Q: What does HSE06 give for alpha-diiron trioxide (space group R-3c, no. 167) (FM spin arrangement)?
A: The maximum atom-resolved spin moment is 4.263 μB.
Experimentally, Fe2O3 (α, corundum, R-3c) has an ordered moment of 5 μB (for Fe).

Q: What does SevenNet-l3i5 (machine-learned potential) give for VFePd₃Ni₃ (space group P-4m2, no. 115)?
A: The isotropic shear modulus μ (Hill approximation) is 61.23 GPa, the E_Hill is 162.8 GPa, the C11 is 216.2 GPa, the C12 is 129.0 GPa, the C13 is 129.7 GPa and the C33 is 221.7 GPa.

Task: estimate the SCAN result for L11 PtCo.
Answer: electronic DOS in a window of about ±0.2 eV centered on the Fermi energy 0.790 states/eV per atom, average band velocity magnitude at EF 4.628 10⁵ m/s, spin polarization near EF -60.59 % and maximum atom-resolved spin moment 2.012 μB
As measured, PtCo (P4/mmm) has an ordered moment of 1.7 μB (for Co, on a powder).

Task: estimate the HSE06@PBE result for InAlPAs (space group R3m, no. 160) (biaxially strained by -1% in the (10-10) plane).
Answer: theoretical smallest valence-to-conduction band gap at the same k-point 1.542 eV

Task: estimate the PBE result for Ti₂NCl (space group P-6m2, no. 187) (at the lattice parameters of Ti₂NBr).
Answer: theoretical energy band gap 0.00 eV

Q: What does SevenNet-l3i5 (machine-learned potential) give for Ta4C5 (space group I4/m) (-2% biaxial strain in the (001) plane)?
A: The energy relative to the unstrained structure is 18.00 meV per atom and the half-trace of the in-plane stress tensor (compression negative) is -12.35 GPa.

Task: estimate the r²SCAN result for WGe₂ (tungsten digermanide) (space group I4/mmm, no. 139).
Answer: electronic DOS in a window of about ±0.2 eV centered on the Fermi energy 0.218 states/eV per atom and average band velocity magnitude at EF 4.736 10⁵ m/s

Q: What does GW (G0W0 from LDA) give for ordered MoS₁.₅Se₀.₅ (space group P3m1, no. 156) (uniaxially strained by -1.5% along [1-100]) (remark: doubtful)?
A: The theoretical smallest valence-to-conduction band gap at the same k-point is 2.016 eV.

Q: What does MACE-MPA-0 (machine-learned potential) give for TaGaB₄ (space group Pmmm, no. 47) (remark: doubtful: it relaxed to a cell whose proportions differ from the given one's by over 8%)?
A: The incompressibility is 264 GPa.

Q: What does revTPSS give for CdZn₃SSe₃ (space group R3m, no. 160) (uniaxially strained by -1% along [1-100])?
A: The electron effective mass m* is 0.11 m0.

Q: What does AM05 give for α-cobalt metal (space group P6₃/mmc, no. 194) (external pressure of 20 GPa)?
A: The electronic DOS in a window of about ±0.2 eV centered on the Fermi energy is 0.849 states/eV per atom, the spin polarization near EF is -47.52 % and the maximum atom-resolved spin moment is 1.491 μB.
As measured, Co (P63/mmc) at ambient pressure has an ordered moment of 1.71 μB (powder, for Co).

Q: What does LDA give for LuInN2 (space group P3m1) (remark: doubtful)?
A: The ε∞ (isotropic average) is 6.987 and the orientationally averaged refractive index in the long-wavelength limit is 2.643.